compound & symmetry & case & observed & functional & remark & result \\
\hline
L12 PtNi3 & Pm-3m & +3.6% shear strain between [110] and [001] & - & r2SCAN & - & largest spin moment on one atom 0.850 μB \\
indium scandium nitride InScN2 & P-3m1 & - & - & rev-vdW-DF2 & - & hole mass (harmonic mean over directions) 0.239 m_e; shear modulus (Hill average) 59.08 GPa; Young's modulus (Hill average) 156.4 GPa; elastic constant C11 215.3 GPa; elastic constant C12 148.2 GPa \\
Ru3Pd3Al5Sn & Cmm2 & +0.5% biaxial strain in the (001) plane & - & PBEsol & - & density of states within about 0.4 eV of the Fermi level 0.251 states/eV per atom; energy relative to the unstrained cell 0.696 meV/atom; mean in-plane stress, positive in tension 1.623 GPa \\
half-Heusler NdNiBi & - & - & - & PBEsol+SOC & - & net moment 1.00 μB per atom \\
tetragonal platinous sulfide & - & (001) biaxial strain, ε = -0.75% & - & PBEsol & - & hole mass (harmonic mean over directions) 0.311 m_e; energy relative to the unstrained cell 1.240 meV/atom; mean in-plane stress, positive in tension -1.179 GPa \\
Ta2Ru intermetallic & C2/m & uniaxial strain ∥ [100]: -2.4% & - & PBEsol & - & density of states within about 0.2 eV of the Fermi level 0.709 states/eV per atom; energy relative to the unstrained cell 6.351 meV/atom; uniaxial stress, positive in tension -5.401 GPa \\
indium tin sulfide In2SnS5 & P1 & - & - & HSE06 & - & calculated smallest direct gap 2.553 eV; hole mass (harmonic mean over directions) 0.907 m_e \\
Hf2Cr intermetallic & C2/m & - & - & r2SCAN & - & volume 18.3 Å³ per atom \\
Br4 Ge1 La4 Si1 & P2/m & - & - & rev-vdW-DF2 & - & calculated smallest direct gap 0.342 eV \\
Sr4Au3Sb & I4/mmm & -2% biaxial strain in the (001) plane & - & r2SCAN & - & calculated band gap 0.00 eV \\
BaSnSb2O8 & C2/m & - & - & PBEsol & - & mean electron mass 0.38 electron masses \\
indium gallium aluminum nitride In3GaAl3N7 & R3m & - & - & HSE06 & - & calculated smallest direct gap 1.667 eV \\
Mn2PtIn3 intermetallic & P4/mmm & - & - & LDA & - & density of states within about 0.2 eV of the Fermi level 0.696 states/eV per atom; spin polarisation near the Fermi level -16.03 %; largest spin moment on one atom 3.213 μB \\
FeMn2PtNi4 & Pmmm & - & - & HSE06 & not the ground state; doubtful: it relaxed to a cell whose proportions differ from the given one's by over 8% & calculated band gap 0.00 eV \\
GeSn6C & R3m & at 2 GPa & - & PET-OMat-S (machine-learned potential) & - & volume 29.2 Å³ per atom \\
calcium lanthanum niobium oxide Ca2LaNbO6 & P21/c & uniaxial strain ∥ [001]: +0.5% & - & PBEsol & - & calculated smallest direct gap 3.524 eV \\
C7H8As2O2 & Cc & - & - & HSEsol & - & calculated band gap 1.49 eV \\
stannite Cu2HgGeS4 & - & (100) biaxial strain, ε = +2% & unstrained Cu2HgGeS4 (I-42m): volume 19.84 Å³/atom (diffraction) & HSE06 & - & volume 20.5 Å³ per atom \\
HfZrTi2Pd2 & P4mm & - & - & BEEF-vdW & - & density of states within about 0.4 eV of the Fermi level 0.792 states/eV per atom \\
BaLa2Nb2O9 & I4/mmm & - & - & TASK & doubtful & hole mass (harmonic mean over directions) 2.411 m_e \\
Y3In4Al2 intermetallic & C2/m & - & - & PBEsol & - & energy of formation -0.51 eV per atom \\
S1 Se3 Sn1 W1 & Pm & - & - & r²SCAN+rVV10 & - & density 6.694 g/cm³; mean distance to the nearest neighbour 2.517 Å; lattice constant a 5.898 Å; lattice constant b 3.553 Å; lattice constant c 6.774 Å; β of the conventional cell 92.71 ° \\
indium gallium nitride InGa6N7 & R3m & uniaxial strain ∥ [1-100]: -1% & - & PBEsol & - & hole mass (harmonic mean over directions) 0.516 m_e; energy relative to the unstrained cell 0.975 meV/atom; uniaxial stress, positive in tension -2.489 GPa \\
CsAsCl6 & R-3m & - & - & HSE06 & - & calculated smallest direct gap 2.557 eV \\